rhombohedral In4MgAs4Se (R3m)
functional: HSE06
mass density: 5.074 g/cm3
average nearest-neighbor distance ⟨dNN⟩: 2.621 Å
length of lattice vector a: 4.303 Å
lattice parameter c: 52.78 Å
average of the 4 shortest interatomic distances from the In site: 2.640 Å

tetragonal FeCo
functional: r2SCAN
mass density: 8.532 g/cm3
average nearest-neighbor distance ⟨dNN⟩: 2.489 Å
length of lattice vector a: 2.489 Å
lattice parameter c: 3.607 Å
average of the 12 shortest interatomic distances from the Fe site: 2.509 Å
observed: FeCo (wairauite, Pm-3m): density = 8.2 g/cm³

cubic RuW3 (Fm-3m)
functional: r2SCAN
mass density: 17.51 g/cm3
average nearest-neighbor distance ⟨dNN⟩: 2.719 Å
length of lattice vector a: 6.279 Å
average of the 8 shortest interatomic distances from the W site: 2.719 Å

cubic Sc6Mg2C (Fm-3m)
functional: r2SCAN
mass density: 2.781 g/cm3
average nearest-neighbor distance ⟨dNN⟩: 2.478 Å
length of lattice vector a: 9.240 Å
average of the 6 shortest interatomic distances from the C site: 2.252 Å

orthorhombic InAlNi8Sc2 (Immm)
functional: r2SCAN
mass density: 7.099 g/cm3
average nearest-neighbor distance ⟨dNN⟩: 2.428 Å
length of lattice vector a: 4.800 Å
unit-cell edge length b: 8.079 Å
lattice parameter c: 8.459 Å
Al–neighbour distance averaged over the 8 closest atoms: 2.426 Å

rhombohedral In2YRbF6 (R3)
functional: PBEsol
remark: doubtful
mass density: 4.061 g/cm3
lattice parameter c: 16.34 Å

monoclinic Pt2TaS5Te (Cm)
functional: r²SCAN+D3(BJ)
mass density: 7.689 g/cm3
average nearest-neighbor distance ⟨dNN⟩: 2.409 Å
unit-cell edge length b: 3.508 Å
lattice parameter c: 8.293 Å
lattice parameter β (conventional cell): 105.3 °
S–neighbour distance averaged over the 3 closest atoms: 2.451 Å

tetragonal RbKS (P42/mmc)
functional: HSE06
mass density: 2.352 g/cm3
average nearest-neighbor distance ⟨dNN⟩: 3.299 Å
length of lattice vector a: 5.389 Å
lattice parameter c: 7.618 Å
average of the 4 shortest interatomic distances from the K site: 3.299 Å

In3Bi2 (P-3m1)
functional: r2SCAN
mass density: 7.702 g/cm3
average nearest-neighbor distance ⟨dNN⟩: 3.147 Å
length of lattice vector a: 5.019 Å
lattice parameter c: 7.534 Å
average of the 7 shortest interatomic distances from the Bi site: 3.206 Å

hexagonal Hf3Zr3Ge2Si (P-62m)
functional: r2SCAN
mass density: 9.223 g/cm3
average nearest-neighbor distance ⟨dNN⟩: 2.774 Å
length of lattice vector a: 7.333 Å
lattice parameter c: 3.799 Å
Hf–neighbour distance averaged over the 12 closest atoms: 3.035 Å

ScGa3N3As (P3m1)
functional: r2SCAN
mass density: 5.265 g/cm3
average nearest-neighbor distance ⟨dNN⟩: 2.039 Å
length of lattice vector a: 3.470 Å
lattice parameter c: 11.22 Å
average of the 4 shortest interatomic distances from the Sc site: 2.092 Å

tetragonal HgPt2Fe (P4/mmm)
functional: r2SCAN
mass density: 16.84 g/cm3
average nearest-neighbor distance ⟨dNN⟩: 2.692 Å
length of lattice vector a: 2.904 Å
lattice parameter c: 7.562 Å
average of the 12 shortest interatomic distances from the Hg site: 2.951 Å

trigonal SnSeTe (P-3m1)
functional: rVV10
mass density: 6.150 g/cm3
average nearest-neighbor distance ⟨dNN⟩: 2.988 Å
length of lattice vector a: 4.265 Å
lattice parameter c: 11.15 Å
average of the 6 shortest interatomic distances from the Sn site: 2.988 Å

hexagonal lithium borocarbide (P-6m2)
functional: PBEsol
mass density: 2.170 g/cm3
average nearest-neighbor distance ⟨dNN⟩: 1.841 Å
length of lattice vector a: 2.737 Å
lattice parameter c: 3.511 Å
average of the 18 shortest interatomic distances from the Li site: 2.487 Å

tetragonal CdCs2Cl2Br2 (I4/mmm)
functional: r2SCAN
mass density: 4.012 g/cm3
average nearest-neighbor distance ⟨dNN⟩: 2.955 Å
length of lattice vector a: 5.347 Å
lattice parameter c: 17.63 Å
average of the 9 shortest interatomic distances from the Cs site: 3.693 Å

Ru2Si (P-62m)
functional: r2SCAN
mass density: 9.526 g/cm3
average nearest-neighbor distance ⟨dNN⟩: 2.359 Å
length of lattice vector a: 6.047 Å
lattice parameter c: 3.802 Å
average Ru-site bond length (first coordination sphere): 2.695 Å
observed: Ru2Si (orthorhombic, Pnma): density = 9.75 g/cm³

rhombohedral bismuth telluride (R-3c)
functional: HSE06
mass density: 7.010 g/cm3
average nearest-neighbor distance ⟨dNN⟩: 3.109 Å
length of lattice vector a: 7.900 Å
lattice parameter c: 21.06 Å
average of the 8 shortest interatomic distances from the Te site: 3.656 Å
observed: Bi2Te3 (rhombohedral, R-3m): density = 7.7 g/cm³ (293 K)

orthorhombic TaNbZr2N4 (Pmm2)
functional: r2SCAN
mass density: 9.414 g/cm3
average nearest-neighbor distance ⟨dNN⟩: 2.236 Å
length of lattice vector a: 3.068 Å
unit-cell edge length b: 5.535 Å
lattice parameter c: 5.323 Å
average of the 6 shortest interatomic distances from the Ta site: 2.231 Å

tetragonal LiNa2SbSe4 (I-4)
functional: r2SCAN
mass density: 3.673 g/cm3
average nearest-neighbor distance ⟨dNN⟩: 2.639 Å
length of lattice vector a: 7.144 Å
lattice parameter c: 8.692 Å
average of the 4 shortest interatomic distances from the Sb site: 2.491 Å

Rh3CuGa2 (P-3m1)
functional: r2SCAN
mass density: 10.73 g/cm3
average nearest-neighbor distance ⟨dNN⟩: 2.550 Å
length of lattice vector a: 4.205 Å
lattice parameter c: 5.174 Å
average of the 14 shortest interatomic distances from the Cu site: 2.736 Å

rhombohedral AlGa4N5 (R3m)
functional: r2SCAN
mass density: 5.581 g/cm3
average nearest-neighbor distance ⟨dNN⟩: 1.928 Å
length of lattice vector a: 3.162 Å
lattice parameter c: 38.74 Å
average of the 4 shortest interatomic distances from the Ga site: 1.944 Å

NaH2N (Pmmn)
functional: r2SCAN
mass density: 1.719 g/cm3
average nearest-neighbor distance ⟨dNN⟩: 1.367 Å
length of lattice vector a: 3.339 Å
unit-cell edge length b: 3.929 Å
lattice parameter c: 5.745 Å
average of the 9 shortest interatomic distances from the Na site: 2.519 Å
observed: NaH2N (orthorhombic, Fddd): density = 1.39 g/cm³

Na2HOCl (P21/m)
functional: r2SCAN
mass density: 2.171 g/cm3
average nearest-neighbor distance ⟨dNN⟩: 1.855 Å
unit-cell edge length b: 3.634 Å
lattice parameter c: 7.267 Å
Na–neighbour distance averaged over the 4 closest atoms: 2.434 Å

1T-tantalum ditelluride (P-3m1)
functional: rVV10
mass density: 8.494 g/cm3
average nearest-neighbor distance ⟨dNN⟩: 2.841 Å
length of lattice vector a: 3.762 Å
lattice parameter c: 6.958 Å
average of the 3 shortest interatomic distances from the Te site: 2.841 Å
observed: TaTe2 (P-3m1): a = 3.7 Å (film, 1 layer, RHEED at room temperature); TaTe2 (phase not stated): density = 9.4 g/cm³ (monoclinic)